DFT results

At the r²SCAN level, Ba3SiSe3SO (Cm) shows an εs of 13.
According to GLLB-SC, Cd2Ge2P3As (C2) has an electron effective mass of 0.07 mₑ.
At the r2SCAN+D3(BJ)-ATM level, Cs4BeAs2 (R-3m) shows a calculated lowest direct bandgap of 1.580 eV.
According to r²SCAN, ordered CaHf0.5Zr0.5Sb1.5P0.5 (Pm) has a density of states within about 0.4 eV of the Fermi energy of 0.215 states/eV per atom, a maximum zone-centre phonon frequency ω_max of the modelled cell of 249.8 cm⁻¹ and an excess enthalpy over a mechanical mixture of P2/m Ca2HfZrSb4 and P2/m Ca2HfZrP4 of 37.25 meV atom⁻¹.
At the mBEEF level, Ta2VB4 (Immm) shows a formation energy from the elements of -0.7 eV per atom.
At the r²SCAN level, Cs2Rb2BeP2 (R-3m) shows a formation energy from the elements of -0.5 eV per atom.
At the PBE0 level, Cs2PbF6 (P-3m1) (at 1.5 GPa) shows a calculated lowest direct bandgap of 6.758 eV.
At the PET-OMAD-S (machine-learned potential) level, Ag2GeSe2Te (Imm2) shows a bulk modulus of 50 GPa.
At the B3LYP level, Ga3AsP2 (Cmc21) shows a calculated electronic band gap of 2.2 eV.
According to r2SCAN+D3(BJ)-ATM+SOC, Rb4Au4Se2TeS (Imm2) has a hole effective mass (harmonic mean over directions) of 0.770 mₑ and an excess enthalpy over a mechanical mixture of Amm2 Rb2Au2SeTe and Amm2 Rb2Au2SeS of 1.608 meV atom⁻¹.
According to revTPSS, In5AlAs6 (P-4m2) (lattice fixed to that of In5AlP6) has a calculated electronic band gap of 0.7 eV.
At the r²SCAN level, PNO (I212121) (+1% biaxial strain in the (010) plane) shows a strain energy Es of 1.075 meV atom⁻¹ and an average in-plane stress (tensile positive) of 1.986 GPa.
At the HISS level, ScNi5 (F-43m) shows a volume of 12 Å^3/atom. Measurements on ScNi5 (P6/mmm) find a volume of 12.34 Å³/atom (diffraction).
At the DFT-LDA level, TiAl3 (P63/mmc) shows a volume of 15 Å^3/atom.
At the r²SCAN level, RuGe2 (C2/m) shows a lowest ω_opt(Γ) (< 0 if imaginary) of 123.3 cm⁻¹.
At the r²SCAN level, K2CuI (Cmcm) shows a ρ of 2.818 g/cc, a mean nearest-neighbor separation of 3.135 Å, an a-axis lattice constant of 5.086 Å, a length of lattice vector b of 27.11 Å, a c-axis lattice parameter of 4.592 Å and a mean bond length between the I site and its 6 nearest neighbours of 3.473 Å.
According to AM05, PdPtNi8 (P4/m) (remark: doubtful: it includes the strain energy of another functional's geometry) has an excess enthalpy over a mechanical mixture of I4/m PtNi4 and I4/m PdNi4 of 0.516 meV atom⁻¹.
At the HSE level, Cs3K2AuSb2 (R-3m) shows a calculated lowest direct bandgap of 2.011 eV.
At the SCAN level, VFeCoGa (F-43m) shows a density of states within about 0.2 eV of the Fermi energy of 0.523 states/eV per atom, a mean carrier speed at the Fermi energy of 2.179 10⁵ m/s, a spin polarization around the Fermi energy of 80.63 % and a maximum spin magnetic moment on a single atom of 0.905 μ_B.
At the DFT-LDA level, fluorine (Fmmm) (at 2 GPa) shows a lowest ω_opt(Γ) (< 0 if imaginary) of -77.78 cm⁻¹.
According to GGA-PBEsol, Sr2AgZn (Amm2) has a νH of 0.311, a longitudinal wave velocity of the polycrystalline aggregate of 3.095 km s⁻¹, a polycrystalline shear wave velocity of 1.621 km s⁻¹ and a ΘD (elastic) of 173.4 K.
According to PET-MAD-S 1.6+D3(BJ) (machine-learned potential), Be2Zn3CdSe2S2Te2 (P1) has a polycrystalline shear wave velocity of 2.512 km s⁻¹ and a ΘD (elastic) of 298.1 K.
According to HLE16, Cd6HfO8 (Fm-3m) has an electron effective mass of 0.26 mₑ.
According to rVV10, AgMgZn4 (P-6) has a density of states within about 0.4 eV of the Fermi energy of 0.259 states/eV per atom.